First-principles data

Formula	Space group	System	experiment	Functional	Remark	Result
Nd$_4$PbSrO$_8$	Amm2	(010) biaxial strain, ε = +1.5%	-	DFT-PBE	-	net spin moment 0.86 μ_B/atom
SnCsBrI$_2$ perovskite	P4/mmm	(001) biaxial strain, ε = -0.75%	-	rev-vdW-DF2	-	mean in-plane stress σ$_∥$ (positive = tensile) -0.351 GPa
hexagonal diamond Si	P63/mmc	+0.5% biaxial strain in the (10-10) plane	unstrained Si (4-layer polytype, P63/mmc): highest zone-centre phonon = 516 cm⁻¹ (powder, Raman at room temperature)	DFT (LDA)	without LO-TO splitting	ω$_{max}$(Γ) 511 cm⁻¹
PdPt$_3$Fe$_{12}$	I4/mmm	-	-	MACE-MPA-0 (machine-learned potential)	-	bulk modulus K 160 GPa
VBiSe$_4$	Cm	at 2 GPa	-	DFT (LDA)	-	net spin moment 0.00 μ_B/atom
Hf$_2$Y$_2$O$_7$ pyrochlore	-	at 16 GPa	-	HSE06@PBE	-	theoretical minimum vertical band gap 4.694 eV
Al$_2$CoTi	Fm-3m	-	-	PET-OMat-S (machine-learned potential)	without LO-TO splitting	ω$_{max}$(Γ) 346 cm⁻¹
Al$_2$O$_3$	R-3	under uniaxial strain of +2% in the [0001] direction	unstrained Al2O3 (phase not stated): electronic permittivity = 3.1 (square of refractive index); unstrained Al2O3 (sapphire, R-3c): refractive index = 1.768 (single crystal, at 587.6 nm), size of the birefringence = 0.0081 (single crystal, at 600 nm)	DFT-r2SCAN	-	one-third of the trace of the high-frequency dielectric tensor 2.968; n$_{avg}$ (long-wavelength limit, mean over directions) 1.723; double refraction (n$_e$ − n$_o$) -0.029